DFT results

GaAlO$_{3}$ (gallium aluminum oxide) (space group Pmn2$_{1}$), -0.5% (001) biaxial strain by LDA → electron effective mass m* 0.39 m_e
Cs$_{2}$HgGeCl$_{6}$ (space group Amm2), under uniaxial strain of +1.5% in the [001] direction by PET-OMAD-S (machine-learned potential) → volume 29.4 Å³/atom
Si2CGe (space group Cm), +2.4% uniaxial strain along [100] by LDA → volume 14.7 Å³/atom
NbW3S4Se4 (space group Pm) by PBE+D3(BJ) → E$_{f}$ -0.81 eV atom⁻¹
InBAl$_{2}$P$_{4}$ (space group P3m1) by PET-MAD-S 1.6 (machine-learned potential) → volume 19.5 Å³/atom
Ru5Co (space group P-3m1), +1.5% biaxial strain in the (0001) plane by PBE → net spin moment 0.19 μ_B/atom
Ni4AgCuSn2 (space group R-3m), +1.5% uniaxial strain along [0001] by PBE → volume 14.5 Å³/atom
CoCuAl$_{4}$ intermetallic (space group P4/mmm), under 2.5 GPa by PBEsol → lattice parameter along the a axis 4.103 Å, cell length c 5.336 Å, theoretical density 4.260 g cm⁻³, mean nearest-neighbor separation 2.431 Å, average of the 10 shortest interatomic distances from the Co site 2.471 Å
orthorhombic calcium dibromide by PBE+D3(BJ) → volume 31.9 Å³/atom; vs observed: volume = 32.74 Å³/atom (diffraction)
GaAl$_{2}$F$_{9}$ (gallium aluminum fluoride) (space group P4/mmm) by SevenNet-l3i5 (machine-learned potential) → E$_{f}$ -3.26 eV atom⁻¹
Ge$_{4}$SSe$_{3}$ (space group P2$_{1}$), under uniaxial strain of +2.4% in the [010] direction by HSE06@PBE → computed smallest direct gap 1.528 eV
W$_{2}$SSe$_{3}$, two-dimensional (2D) nanosheet, uniaxially strained in-plane by +1%, normal to a shortest lattice vector by r2SCAN (remark: doubtful) → electron affinity (EA) 3.67 eV
Al$_{4}$GaP$_{4}$Sb (space group Cm) by PBE → volume 22.5 Å³/atom
SiGe (space group P-3m1) by PBEsol → frequency of the lowest Γ-point optical mode (negative values denote imaginary frequencies) 60.08 cm-1
lanthanum yttriate (LaYO$_{3}$) (space group P3m1), under 7.5 GPa by PBEsol → volumetric strain -5.123 %
ZrSnS$_{4}$ (zirconium tin sulfide), two-dimensional (2D) nanosheet, uniaxial strain of +2.4% in the sheet plane, transverse to the shortest primitive vector, no Poisson relaxation by rev-vdW-DF2 (remark: doubtful: the gap is so narrow that the bands may be crossed or inverted) → computed smallest direct gap 0.662 eV